Computed values

formula, symmetry, system, method, result, observed
sodium antimonate (NaSbO₃), "R3c, no. 161", -, PBE, atomic volume 12.0 Å³ per atom, NaSbO3 (R-3): volume = 12.92 Å³/atom (diffraction)
HfTiSe₄, -, "2D slab, uniaxial Δa/a0 = +2%, with a the shortest lattice vector", LDA, "strain energy per atom 3.289 meV/atom; in-plane uniaxial stress (+ tensile, − compressive) 1.375 N/m", -
MgCd₂ZnS₄, "R3m, no. 160", -, LDA, effective mass of electrons 0.15 m_e, -
Co₃AlSnS₂, "R3̄m, no. 166", -, PET-OMat-S (machine-learned potential), heat of formation -0.41 eV atom⁻¹, -
stannite-type CuZn₂GaS₄, -, -0.75% axial strain in the [001] direction, PBEsol, strain energy per atom 0.215 meV/atom; uniaxial stress σ (positive in tension) -0.457 GPa, -
boron nitride (BN), "P6̄m2, no. 187", under 2 GPa, LDA, calculated Eg (direct) 4.222 eV, "BN (hexagonal (h-BN), P63/mmc): smallest direct gap = 6.4 eV (film, 300 K, photocurrent spectroscopy)"
SbAlSeTe₂, "R3m, no. 160", -, LDA, heat of formation -0.34 eV atom⁻¹, -
monoclinic lithium metaborate, -, under 6 GPa, PBEsol, a-axis lattice constant 6.009 angstrom; b 4.323 angstrom; lattice parameter c 5.797 angstrom; mass per unit volume 2.589 g/cm^3; average nearest-neighbor distance 1.485 angstrom; shortest center-to-vertex distance in the B coordination polyhedron 1.329 angstrom, "LiBO2 (P21/c) at ambient pressure: density = 2.18 g/cm³; LiBO2 (monoclinic, infinite BO2 chains, P21/c): a = 5.853, b = 4.346 Å (single crystal, P2_1/c setting, single-crystal XRD, on the paper's own axes)"